Computed values

1. cubic RaZrO₃ (Pm-3m): HSE06 calculated band gap 4.7 eV
2. rhombohedral BeS (R3m): HSE06 calculated band gap 2.9 eV [measured: BeS (F-43m): band gap 5.5 eV]
3. LiDyO2 (Pnma): HSE06 (remark: 4f levels left out) calculated band gap 6.3 eV
4. trigonal SrZn₂N₂ (P-3m1): an optimally tuned hybrid with spin-orbit coupling calculated band gap 1.5 eV [measured: band gap 1.6 eV (powder)]
5. monoclinic CsInSb (C2/m): HSE06 calculated band gap 0.7 eV
6. tetragonal Sc₃HfCu₈ (P4/mmm): r2SCAN calculated band gap 0.0 eV
7. monoclinic Sn₂RuTe₂ (P2₁): HSE06 calculated band gap 0.8 eV
8. monoclinic TlSr₂MoReTcO₁₂ (P2/c): HSE06 calculated band gap 1.6 eV
9. orthorhombic ZnRe₂N₄ (Imm2): HSE06 calculated band gap 0.7 eV
10. orthorhombic Cs₂MgS₃ (Pbcm): HSE06 calculated band gap 3.1 eV
11. Lu2O2Se (P63/mmc): r2SCAN+rVV10 calculated band gap 2.4 eV
12. tetragonal NdGaN₂ (I-42d): HSE06 (remark: 4f levels left out) calculated band gap 2.9 eV